Calculated properties

| formula | symmetry | system | functional | remark | result | experiment |
|---|---|---|---|---|---|---|
| CdCN2 (cadmium cyanamide) | R-3m | +1.5% biaxial strain in the (11-20) plane | mBJ | - | calculated smallest direct gap 3.944 eV | - |
| CoF6Sr | R-3m | +0.75% uniaxial strain along [1-100] | r2SCAN | - | min. optical phonon freq. at Γ (imag. as negative) -44.38 cm⁻¹ | - |
| infinite-layer CaCuO2 | - | -2% uniaxial strain along [100] | rev-vdW-DF2 | - | min. optical phonon freq. at Γ (imag. as negative) 123.2 cm⁻¹ | - |
| CdZnIn4O8 | R3m | +1.6% biaxial strain in the (0001) plane, other dimensions held | MACE-MPA-0 (machine-learned potential) | - | min. optical phonon freq. at Γ (imag. as negative) 71.09 cm⁻¹ | - |
| SiO2 (silica) | Cc | +0.8% biaxial strain in the (010) plane | mBEEF | - | atomic volume 15.5 Å3/atom | unstrained SiO2 (Cc): volume 14.74 Å³/atom (diffraction) |
| Cd4Hg2SSe4Te | Cm | - | r2SCAN | - | formation energy per atom -0.56 eV per atom | - |
| CsH6InLiRb | P3m1 | +0.8% biaxial strain in the (0001) plane | r2SCAN | - | out-of-plane strain ε⊥ for the (0001) orientation -0.021 % | - |
| orthorhombic beryllium silicon nitride | - | -1.6% biaxial strain in the (001) plane | r2SCAN | - | atomic volume 8.1 Å3/atom | unstrained BeSiN2 (Pna21): volume 8.36 Å³/atom (diffraction) |
| Cd3Mg2S5 | R3m | +1.5% biaxial strain in the (0001) plane | PET-OMAD-S (machine-learned potential) | - | atomic volume 24.2 Å3/atom | - |
| PtSeSO8 | Cm | +1.6% biaxial strain in the (010) plane | r2SCAN+D3(BJ) | doubtful | b-axis length 6.537 Å | - |
| HgSnTe4Zn2 | C2/m | - | LDA | doubtful: it includes the strain energy of another functional's geometry | formation energy per atom -0.16 eV per atom | - |
| Bi4MnRu | P2/m | - | vdW-DF-cx | not the ground state | net magnetic moment μ 0.37 μB per atom | - |
| Sr2SbAsH2 | Pm | - | r2SCAN | - | ρ_calc 4.220 g/cc; average nearest-neighbor distance 2.019 Å; mean As NN distance 1.547 Å; mean Sb NN distance 1.744 Å | - |
| InAlAsSb | Pmm2 | +1.2% uniaxial strain along [010] | BEEF-vdW | - | calculated band gap Eg 0.00 eV | - |
| As3GaIn5Sb3 | P3m1 | - | r2SCAN | - | formation energy per atom -0.27 eV per atom | - |
| Au3Ba | R-3m | - | HSE06 | - | density of states within about 0.2 eV of the Fermi energy 0.243 states/eV per atom | - |
| OsSeTe | Pmn21 | - | r2SCAN | - | min. optical phonon freq. at Γ (imag. as negative) 100.4 cm⁻¹; mean phonon thermal conductivity κph at a temperature of 300 K 21.73 W/mK; mean κ_lat of the monoisotopic crystal at room temperature 23.29 W/mK | - |
| InGaB3N5 | Cm | - | MACE-MPA-0 (machine-learned potential) | without LO-TO splitting | ω_max(Γ) 896 cm⁻¹ | - |
| PbZn4S3Se2 | C2/m | - | TASK | - | calculated band gap Eg 0.90 eV | - |
| TaNb5Ru2 | I4/mmm | - | LDA | - | density of states within about 0.2 eV of the Fermi energy 0.639 states/eV per atom | - |
| Al2PSb | P-4m2 | - | B3LYP | - | calculated band gap Eg 1.90 eV | - |
| Pd3S3Se2W | Cm | - | HSE06 | doubtful: the average over energy may be far from the value at the Fermi level itself, and can even change the other way | density of states within about 0.2 eV of the Fermi energy 0.261 states/eV per atom | - |
| Ca2CdSTe2 | Immm | on the lattice of Ca2MgTe2S | PBEsol | without LO-TO splitting | ω_max(Γ) 244 cm⁻¹ | - |
| InGa3Te3S | P3m1 | at 0.5 GPa | r2SCAN+D3(BJ) | without LO-TO splitting | ω_max(Γ) 294 cm⁻¹ | - |
| AuSCl | P-1 | - | r2SCAN+D3(BJ) | - | atomic volume 23.7 Å3/atom | - |
| InN2Sc | P4/nmm | - | MS-PBEl | - | calculated smallest direct gap 1.004 eV | - |
| AgCu2O4Sb | I-42m | - | r2SCAN | doubtful: it relaxed to a cell whose proportions differ from the given one's by over 8% | formation energy per atom -0.67 eV per atom | - |
| CaGeIr2Si | I4mm | - | PET-OMAD-S (machine-learned potential) | - | min. optical phonon freq. at Γ (imag. as negative) 121.8 cm⁻¹ | - |
| Bi3SSe2Te3Tl3 | Cm | - | OFR2 | - | harmonic average of the effective mass of holes over crystal directions 0.163 mₑ | - |
| AuGaHgY | F-43m | on the lattice of MgYAuGa | rSCAN | doubtful | Fermi velocity averaged over the Fermi surface 9.271 10⁵ m/s | - |
| KLa2NbO6 | C2/m | +3% biaxial strain in the (010) plane | evGW0@r2SCAN | - | calculated smallest direct gap 5.865 eV | - |
| GeO8Si3 | Pmmm | - | r2SCAN | - | formation energy per atom -2.63 eV per atom | - |